According to r2SCAN, InMoO4F (C2/m) (-1.5% uniaxial strain along [001]) has a V/N of 16.9 Å³/atom.

According to r2SCAN, NaLiSeO4 (F-43m) has a V/N of 18.2 Å³/atom.

As measured, unstrained ScCu2In (Fm-3m) has a volume of 16.09 Å³/atom (diffraction). At the PBEsol level, L21 ScCu2In (-1% biaxial strain in the (001) plane) shows a V/N of 15.6 Å³/atom.

Experiment gives unstrained LiBeP (P4/nmm) a volume of 13.15 Å³/atom (diffraction). At the PBEsol level, LiBeP (P4/nmm) (+0.75% uniaxial strain along [001]) shows a V/N of 12.8 Å³/atom.

According to HSE06, TiSnO4 (I4_1md) has a V/N of 11.2 Å³/atom.

In experiments on unstrained Ta2Co (I4/mcm), the volume is 15.49 Å³/atom (diffraction). At the r2SCAN+SOC level, Ta2Co (I4/mcm) (+2% biaxial strain in the (110) plane) shows a V/N of 15.5 Å³/atom.

At the PBEsol level, SnGe5 (P3m1) shows a V/N of 24.8 Å³/atom.

According to PET-OMAD-S (machine-learned potential), Au6Sb3TeSe2 (Cm) has a V/N of 22.1 Å³/atom.